Calculated properties

Task: estimate the PBEsol result for NaSnAs in R3m.
Answer: elastic Debye temperature 217.3 K

Task: estimate the MACE-MPA-0 (machine-learned potential) result for cobalt monoboride (CoB) in Pnma (+3% biaxial strain parallel to (010)) (remark: without LO-TO splitting).
Answer: highest zone-center phonon 711 cm⁻¹

Task: estimate the PBEsol result for SrCaSnO<sub>4</sub> in Pmc2<sub>1</sub>.
Answer: electron effective mass 0.36 electron masses

Task: estimate the PET-OMat-S (machine-learned potential) result for CoPdAg2In in P3m1 (remark: without LO-TO splitting).
Answer: highest zone-center phonon 198 cm⁻¹

Q: What does PBEsol give for Ge<sub>2</sub>N<sub>2</sub>O in Cmc2<sub>1</sub> (-0.8% biaxial strain parallel to (001)) (remark: without LO-TO splitting)?
A: The highest zone-center phonon is 883 cm⁻¹.

Task: estimate the r2SCAN result for Mg2Hg5S7 in R3m.
Answer: electron effective mass 0.07 electron masses

Task: estimate the BEEF-vdW result for indium (In) in Cmcm.
Answer: density of states within about 0.4 eV of the Fermi level 0.494 states/eV per atom, Drude plasma energy (mean over directions) 8.671 eV and resistivity times mean free path, ρλ (mean over directions) 8.962 10⁻¹⁶ Ω m²
In the lab, In (I4/mmm) shows a plasma energy of 10.9 eV (unrestricted Drude plus two-Lorentz fit).

Q: What does PBEsol give for HgWO4 in C2/c?
A: The mean electronic relative permittivity is 5.216 and the long-wavelength refractive index (mean over directions) is 2.284.

Q: What does LDA give for Sc2GaC in R3m (on the lattice of Ti2GaC)?
A: The density of states within about 0.2 eV of the Fermi level is 0.595 states/eV per atom and the mean Fermi velocity is 3.473 10⁵ m/s.

Q: What does BEEF-vdW give for Rb<sub>2</sub>AuAgSe<sub>2</sub> in C2/m?
A: The formation energy is -0.75 eV per atom.

Task: estimate the LDA result for NiAuAgIn in I-4m2.
Answer: density of states within about 0.2 eV of the Fermi level 0.493 states/eV per atom and mean Fermi velocity 6.757 10⁵ m/s

Task: estimate the HSE06 result for nine-layer rhombohedral barium ruthenate (uniaxial strain ε = -3.6% along [11-20]) (remark: doubtful: the average over energy may be far from the value at the Fermi level itself, and can even change the other way).
Answer: density of states within about 0.4 eV of the Fermi level 0.357 states/eV per atom

Task: estimate the r2SCAN+D3(BJ) result for La<sub>4</sub>CuIn<sub>3</sub> in Pmm2.
Answer: volume 30.5 Å³ per atom

Q: What does r2SCAN give for Ga3Al2N2As3 in R3m (on the lattice of Ga3Al2N2P3) (remark: without LO-TO splitting)?
A: The highest zone-center phonon is 740 cm⁻¹.

Task: estimate the PBEsol result for WTi<sub>3</sub>N<sub>4</sub> in Pmm2.
Answer: bulk modulus 303 GPa

Task: estimate the SevenNet-l3i5 (machine-learned potential) result for TaAl<sub>2</sub> in Cmmm.
Answer: volume 16.3 Å³ per atom